DFT (r2SCAN) gives NbVGeC (space group P6₃mc) a volume of 13 Å³/atom. DFT (PBEsol) predicts that ZrTiCo (space group Imma) has a volume of 16 Å³/atom. r2SCAN+rVV10 gives Fe₄Ir (space group R-3m) a volume of 12 Å³/atom. DFT (PBEsol) gives Ni3GeS (space group Pmc21) a volume of 13 Å³/atom. r2SCAN+D4 predicts that ikunolite (Bi₄S₃) (space group R-3m) has a volume of 29 Å³/atom. Experiment gives Bi4S3 (R-3m) a volume of 27.83 Å³/atom (diffraction). DFT (r2SCAN) predicts that MgNi₁₂Al₃ (space group P4/mmm) has a volume of 11 Å³/atom. r2SCAN+rVV10 gives Y₂O₂(O₂) (space group C2/m) a volume of 13 Å³/atom. Experimentally, Y2O2(O2) (P21/c) has a volume of 17.16 Å³/atom (diffraction). r2SCAN+rVV10 predicts that Sc₂NiSi (space group P2₁/m) has a volume of 17 Å³/atom. DFT (r2SCAN) gives fresnoite-type Rb₂V₃O₈ a volume of 17 Å³/atom. vdW-DF-cx gives Ca₂ScO₃ (space group P-3m1) a volume of 12 Å³/atom. r2SCAN+U predicts that CaVP2O7 (space group P-1) has a volume of 12 Å³/atom. r2SCAN+rVV10 gives Mn2Pt5Ge (space group Pbam) a volume of 15 Å³/atom. r2SCAN+rVV10 predicts that La₃AgO (space group Cmcm) has a volume of 25 Å³/atom. DFT (r2SCAN) gives Y6WO12 (space group R-3) a volume of 14 Å³/atom. Measurements on it find a volume of 13.45 Å³/atom (diffraction). DFT (r2SCAN) predicts that Ho₄RhTl (space group F-43m) has a volume of 26 Å³/atom. DFT (r2SCAN) predicts that Sr2Pt3 (space group Cmce) has a volume of 23 Å³/atom. PBE0 predicts that Ca₄IrO₆ (space group R-3c) has a volume of 13 Å³/atom. As measured, it has a volume of 12.59 Å³/atom (293 K, diffraction). DFT (r2SCAN) predicts that Ni₄Si (space group Cmmm) has a volume of 10 Å³/atom. DFT (r2SCAN) predicts that CaY2Se3 (space group P-3m1) has a volume of 25 Å³/atom. HSEsol predicts that Tl₃AsSe₄ (space group Pnma) has a volume of 29 Å³/atom. rev-vdW-DF2 gives antimony oxysulfide (space group P4/nmm) a volume of 20 Å³/atom. Experimentally, Sb2OS2 (P-1) has a volume of 22.01 Å³/atom (diffraction). DFT (r2SCAN) predicts that Y₂RhSi (space group Amm2) has a volume of 22 Å³/atom. r2SCAN+rVV10 gives Ba₃Zr₂S₇ (space group I4/mmm) a volume of 27 Å³/atom. As measured, it has a volume of 26.55 Å³/atom (295 K, diffraction). DFT (r2SCAN) predicts that HfRh₃Ge₂ (space group P6₃/mmc) has a volume of 15 Å³/atom. DFT (r2SCAN) predicts that Ho₃Au₃Sb₄ (space group I-43d) has a volume of 24 Å³/atom. r2SCAN+rVV10 predicts that Nb₅Se₈ (space group C2/m) has a volume of 21 Å³/atom. DFT (r2SCAN) predicts that ordered Mg₀.₂₅Zn₀.₇₅O (space group P-43m) has a volume of 12 Å³/atom. r2SCAN+U gives ScWO4 (space group P2/c) a volume of 11 Å³/atom. r2SCAN+rVV10 predicts that BiZn₂O₂(AsO₄) (space group Pnma) has a volume of 13 Å³/atom. PBE0 predicts that Hf₇SiO₁₆ (space group P1) has a volume of 11 Å³/atom. hybrid DFT (HSE06) predicts that CuBC4N4 (space group P-43m) has a volume of 16 Å³/atom. r2SCANh predicts that Sc₄As₂O₉ (space group P1) has a volume of 14 Å³/atom.